Computed values

crystal & symmetry & functional & remark & result & measured \\
\hline
Co4Ir3 & R-3m & r²SCAN & - & maximum on-site magnetic moment 2.09 μB; magnetization 0.00 T; unsigned degree of spin polarisation at E$_{F}$ 0.00 %; E(lowest non-FM order) − E(FM) -4 meV per magnetic atom & - \\
Ni$_{7}$Cu$_{3}$ & C2/m & PBEsol & - & maximum on-site magnetic moment 0.49 μB; magnetization 0.35 T; unsigned degree of spin polarisation at E$_{F}$ 64 %; E(lowest non-FM order) − E(FM) 17 meV per magnetic atom & Cu0.3Ni0.7 (alloy): saturation magnetisation 0.17 T (150 K, 23.4 nm thick film, at 4.5 kOe, polarized neutron reflectometry) \\
CrP$_{4}$ & C2/c & r²SCAN & the magnetic order is undecided & maximum on-site magnetic moment 1.54 μB; magnetization 0.00 T; unsigned degree of spin polarisation at E$_{F}$ 0.00 %; E(lowest non-FM order) − E(FM) -4 meV per magnetic atom & - \\
Mg$_{2}$CoV$_{2}$O$_{8}$ & Cmce & r2SCAN+U & the magnetic order is undecided & maximum on-site magnetic moment 2.59 μB; magnetization 0.24 T; E(lowest non-FM order) − E(FM) 0.0 meV per magnetic atom & - \\
NaBa$_{3}$PdO$_{6}$ & R$\bar{3}$c & r²SCAN & - & maximum on-site magnetic moment 0.27 μB; magnetization 0.07 T; unsigned degree of spin polarisation at E$_{F}$ 98 %; E(lowest non-FM order) − E(FM) 18 meV per magnetic atom & - \\
LiGdCu2As2 & P-3m1 & r²SCAN & the magnetic order is undecided & maximum on-site magnetic moment 7.02 μB; magnetization 0.82 T; unsigned degree of spin polarisation at E$_{F}$ 86 %; E(lowest non-FM order) − E(FM) 1 meV per magnetic atom & - \\
ZnMoB$_{4}$C$_{16}$N$_{16}$ & P$\bar{3}$m1 & r2SCAN+rVV10 & the magnetic order is undecided & maximum on-site magnetic moment 1.00 μB; magnetization 0.04 T; E(lowest non-FM order) − E(FM) 0.0 meV per magnetic atom & - \\
Ba2Co3O8 & R-3m & r²SCAN & - & maximum on-site magnetic moment 0.76 μB; magnetization 0.00 T; E(lowest non-FM order) − E(FM) -1 meV per magnetic atom & - \\
Ba$_{7}$SrNi$_{8}$F$_{32}$ & P1 & r2SCAN+U & - & maximum on-site magnetic moment 1.73 μB; magnetization 0.00 T; E(lowest non-FM order) − E(FM) -30 meV per magnetic atom & - \\
Zr$_{2}$Tc$_{3}$Si$_{4}$ & C2/c & r²SCAN & the magnetic order is undecided & maximum on-site magnetic moment 0.27 μB; magnetization 0.00 T; unsigned degree of spin polarisation at E$_{F}$ 0.00 %; E(lowest non-FM order) − E(FM) -2 meV per magnetic atom & - \\
AgRuF$_{7}$ & P2$_{1}$/c & r2SCAN+rVV10 & - & maximum on-site magnetic moment 1.54 μB; magnetization 0.00 T; E(lowest non-FM order) − E(FM) -17 meV per magnetic atom & - \\
Gd$_{2}$Ni$_{2}$O$_{5}$ & P4/mmm & r2SCAN+U & - & maximum on-site magnetic moment 6.96 μB; magnetization 0.00 T; E(lowest non-FM order) − E(FM) -92 meV per magnetic atom & - \\
Bi$_{16}$Ti$_{15}$RuO$_{56}$ & P$\bar{1}$ & r²SCAN & the magnetic order is undecided & maximum on-site magnetic moment 1.13 μB; magnetization 0.02 T & - \\
PrFeCo4 & P-6m2 & r²SCAN & 4f moments left out & maximum on-site magnetic moment 2.91 μB; magnetization 1.20 T; unsigned degree of spin polarisation at E$_{F}$ 53 %; E(lowest non-FM order) − E(FM) 72 meV per magnetic atom & - \\
Ta2PtSe6 & P-31m & r2SCAN+D4 & the magnetic order is undecided & maximum on-site magnetic moment 0.48 μB; magnetization 0.00 T; unsigned degree of spin polarisation at E$_{F}$ 0.00 %; E(lowest non-FM order) − E(FM) 0.0 meV per magnetic atom & - \\
Mn$_{5}$Fe & P4/mmm & r²SCAN & - & maximum on-site magnetic moment 3.81 μB; magnetization 0.80 T; unsigned degree of spin polarisation at E$_{F}$ 30 % & - \\
LiMo$_{2}$O$_{4}$ & Imma & r2SCAN+U & - & maximum on-site magnetic moment 1.68 μB; magnetization 0.00 T; E(lowest non-FM order) − E(FM) -104 meV per magnetic atom & - \\
AuIn$_{15}$Se$_{16}$S$_{8}$ & Cm & r2SCAN+rVV10 & - & maximum on-site magnetic moment 0.34 μB; magnetization 0.02 T & - \\
Bi$_{2}$MgMnO$_{6}$ & P2$_{1}$/c & r²SCAN & - & maximum on-site magnetic moment 2.47 μB; magnetization 0.00 T; E(lowest non-FM order) − E(FM) -9 meV per magnetic atom & - \\
Sr$_{2}$TcO$_{4}$ & I4/mmm & r2SCAN+rVV10 & - & maximum on-site magnetic moment 1.45 μB; magnetization 0.00 T; E(lowest non-FM order) − E(FM) -332 meV per magnetic atom & - \\
FeNbSe$_{3}$ & P2$_{1}$/m & r2SCAN+rVV10 & - & maximum on-site magnetic moment 2.81 μB; magnetization 0.00 T; unsigned degree of spin polarisation at E$_{F}$ 0.00 %; E(lowest non-FM order) − E(FM) -157 meV per magnetic atom & - \\
ZrFeGe2 & Cmce & r²SCAN & - & maximum on-site magnetic moment 2.53 μB; magnetization 0.00 T; unsigned degree of spin polarisation at E$_{F}$ 0.00 %; E(lowest non-FM order) − E(FM) -11 meV per magnetic atom & - \\
CuMn$_{2}$Te$_{4}$ & Fd$\bar{3}$m & r²SCAN & - & maximum on-site magnetic moment 3.95 μB; magnetization 0.46 T; unsigned degree of spin polarisation at E$_{F}$ 75 %; E(lowest non-FM order) − E(FM) 65 meV per magnetic atom & - \\
Pr$_{3}$CuSi$_{3}$ & Imm2 & r2SCAN+rVV10 & 4f moments left out; the magnetic order is undecided & maximum on-site magnetic moment 0.20 μB; magnetization 0.00 T; unsigned degree of spin polarisation at E$_{F}$ 0.00 %; E(lowest non-FM order) − E(FM) -1 meV per magnetic atom & - \\
MAB phase Mn$_{2}$AlB$_{2}$ & - & r²SCAN & - & maximum on-site magnetic moment 2.42 μB; magnetization 0.00 T; unsigned degree of spin polarisation at E$_{F}$ 0.00 %; E(lowest non-FM order) − E(FM) -130 meV per magnetic atom & ordered moment 0.71 μB (for Mn, at 1.6 K, by neutron diffraction) \\
Cu$_{7}$Mn$_{11}$O$_{24}$ & P1 & r²SCAN & the magnetic order is undecided & maximum on-site magnetic moment 3.33 μB; magnetization 0.16 T; E(lowest non-FM order) − E(FM) -15 meV per magnetic atom & - \\
RhNb8Mo3O32 & P1 & r²SCAN & the magnetic order is undecided & maximum on-site magnetic moment 0.87 μB; magnetization 0.06 T; E(lowest non-FM order) − E(FM) 0.0 meV per magnetic atom & - \\
Li24PbMn3Cl32 & I4/mmm & r2SCAN+U & the magnetic order is undecided & maximum on-site magnetic moment 4.47 μB; magnetization 0.05 T; E(lowest non-FM order) − E(FM) -1 meV per magnetic atom & - \\
Sc$_{6}$As$_{2}$S & P$\bar{6}$2m & r2SCAN+rVV10 & the magnetic order is undecided & maximum on-site magnetic moment 0.15 μB; magnetization 0.10 T; unsigned degree of spin polarisation at E$_{F}$ 38 %; E(lowest non-FM order) − E(FM) 0.0 meV per magnetic atom & - \\
NbGe$_{32}$Si$_{31}$ & P$\bar{4}$3m & r2SCANh & the magnetic order is undecided & maximum on-site magnetic moment 0.58 μB; magnetization 0.01 T & - \\
Fe3Rh3Si2 & Pmmm & r²SCAN & - & maximum on-site magnetic moment 3.22 μB; magnetization 1.20 T; unsigned degree of spin polarisation at E$_{F}$ 9 %; E(lowest non-FM order) − E(FM) 7 meV per magnetic atom & - \\
Ba$_{2}$PbOsO$_{6}$ & C2/m & r²SCAN & - & maximum on-site magnetic moment 0.90 μB; magnetization 0.15 T; unsigned degree of spin polarisation at E$_{F}$ 100 %; E(lowest non-FM order) − E(FM) 6 meV per magnetic atom & - \\